{"formula": "trigonal La3AlS6", "sg": "P3m1", "xc": "r²SCAN+SOC", "electron effective mass [m_e]": 1.68}
{"formula": "hexagonal ScAgSi", "sg": "P-6m2", "xc": "DFT-r2SCAN", "volume per atom [Å3/atom]": 17.5}
{"formula": "tetragonal In2Te5", "sg": "I4/m", "xc": "DFT (LDA)", "directional harmonic mean hole mass ⟨1/mh*⟩⁻¹ [m_e]": 0.240, "VRH shear modulus G [GPa]": 17.68, "Young's modulus (Voigt–Reuss–Hill average) [GPa]": 43.15, "elastic modulus C11 [GPa]": 53.26, "elastic modulus C12 [GPa]": 9.38}
{"formula": "tetragonal Cd2InBi", "sg": "P4/mmm", "xc": "DFT (LDA)", "calculated energy band gap [eV]": 0.00}
{"formula": "tetragonal CuRh2Zn", "sg": "I-4m2", "xc": "DFT-PBEsol", "magnetic moment [μB/atom]": 0.10}
{"formula": "hexagonal ScTiB4", "sg": "P6/mmm", "xc": "DFT-r2SCAN", "E_form [eV/atom]": -1.02}
{"formula": "Cu2HgPbS2Se2", "sg": "Fmm2", "xc": "DFT-r2SCAN", "density of states N(E) averaged over approximately EF ± 0.2 eV [states/eV per atom]": 0.258}
{"formula": "hexagonal ScInSe2", "sg": "P63/mmc", "xc": "HSE03", "volume per atom [Å3/atom]": 25.5}
{"formula": "CaTi2Pt3", "sg": "P4/mmm", "xc": "MS1", "calculated energy band gap [eV]": 0.00}
{"formula": "orthorhombic MgScGaO4", "sg": "Imma", "xc": "PET-OMAD-S (machine-learned potential)", "bulk modulus [GPa]": 169}
{"formula": "tetragonal TiCu2", "sg": "P4/nmm", "xc": "DFT-PBEsol", "E_form [eV/atom]": -0.07}
{"formula": "monoclinic ZnPbAsSb", "sg": "Cc", "xc": "optB88-vdW", "density of states N(E) averaged over approximately EF ± 0.2 eV [states/eV per atom]": 0.107}
{"formula": "tetragonal CdSiN2", "sg": "I-42d", "case": "(001) biaxial strain, ε∥ = +2.4%, ε⊥ = 0", "xc": "SOGGA", "remark": "without LO-TO splitting", "top zone-centre optical mode [cm-1]": 856}
{"formula": "PtCuGa", "sg": "P63/mmc", "xc": "MACE-MPA-0 (machine-learned potential)", "remark": "without LO-TO splitting", "top zone-centre optical mode [cm-1]": 240}
{"formula": "tetragonal LiBaInBi2", "sg": "I-4m2", "xc": "DFT-PBEsol", "density of states N(E) averaged over approximately EF ± 0.2 eV [states/eV per atom]": 0.131}
{"formula": "tetragonal LaNiZnGe2", "sg": "I-4m2", "case": "at the lattice parameters of LaPdZnGe2", "xc": "DFT-PBEsol", "bulk resistivity × MFP, c direction [10⁻¹⁶ Ω m²]": 23.58}
{"formula": "KRbLaYTeS3", "sg": "Pm", "xc": "DFT-HSE06", "E_form [eV/atom]": -1.96}
{"formula": "NaCl-type ScSe", "xc": "TPSS", "volume per atom [Å3/atom]": 20.4, "measured": "volume 20.09 Å³/atom (diffraction)"}
{"formula": "tetragonal ordered CdS0.6Te0.4", "sg": "I-4m2", "xc": "LAK", "remark": "doubtful: it includes the strain energy of another functional's geometry", "E_form [eV/atom]": -0.77}
{"formula": "orthorhombic Rb2P3N3", "sg": "Fmmm", "xc": "r²SCAN+D3(BJ)-ATM", "volume per atom [Å3/atom]": 24.5}
{"formula": "monoclinic Sn3O4", "sg": "P21/c", "case": "under uniaxial strain of -1% in the [001] direction", "xc": "DFT-HSE06", "calculated energy band gap [eV]": 2.52, "measured": "Sn3O4 (P21/c): band gap 2.46 eV (powder, nanostructure, UV-vis diffuse reflectance)"}
{"formula": "orthorhombic Sc2Ni3Rh3B4", "sg": "Cmmm", "xc": "HISS", "calculated energy band gap [eV]": 0.00}
{"formula": "tetragonal PdCu6Zn", "sg": "P4/mmm", "xc": "optB88-vdW", "calculated energy band gap [eV]": 0.00}
{"formula": "tetragonal ordered Hf1.5Ti0.5Rh", "sg": "P4mm", "case": "-0.75% equibiaxial strain in (001)", "xc": "DFT (LDA)", "density of states N(E) averaged over approximately EF ± 0.2 eV [states/eV per atom]": 0.693}
{"formula": "cubic Ir7Zn", "sg": "Fm-3m", "xc": "DFT-r2SCAN", "remark": "doubtful", "density of states N(E) averaged over approximately EF ± 0.2 eV [states/eV per atom]": 0.690}
{"formula": "cubic ordered Sr0.5Ca0.5Sc2O4", "sg": "F-43m", "case": "+0.75% equibiaxial strain in (110)", "xc": "PET-OMat-S (machine-learned potential)", "minimum optical phonon frequency ω_min at the Γ point (imaginary modes negative) [cm-1]": 135.8}
{"formula": "tetragonal ZrCo2Zn", "sg": "I4/mmm", "case": "at the lattice parameters of VCo2Zn", "xc": "DFT-PBEsol", "density of states N(E) averaged over approximately EF ± 0.2 eV [states/eV per atom]": 0.285, "mean magnitude of the group velocity on the Fermi surface [10⁵ m/s]": 4.107, "largest atomic spin magnetic moment [Bohr magnetons]": 0.000}
{"formula": "trigonal ordered Rb0.5Na0.5ZnSb", "sg": "P-3m1", "xc": "DFT-r2SCAN", "crystal density [g/cm^3]": 4.541, "mean nearest-neighbour distance [Å]": 2.929, "a [Å]": 4.513, "unit-cell parameter c [Å]": 10.01, "avg. NN distance at the Sb site (3 neighbors) [Å]": 2.612}
{"formula": "tetragonal W2Ru", "sg": "P4/mmm", "xc": "DFT (LDA)", "density of states N(E) averaged over approximately EF ± 0.2 eV [states/eV per atom]": 1.167}
{"formula": "rhombohedral CdScAsSe", "sg": "R3m", "xc": "DFT (LDA)", "volume per atom [Å3/atom]": 27.2}
{"formula": "monoclinic CaGeP2O8", "sg": "C2/m", "xc": "SevenNet-0 (machine-learned potential)", "E_form [eV/atom]": -2.35}
{"formula": "Ni2PtAl3", "sg": "Cmmm", "case": "on the lattice of Ni2CuAl3", "xc": "DFT-PBEsol", "minimum optical phonon frequency ω_min at the Γ point (imaginary modes negative) [cm-1]": 93.59}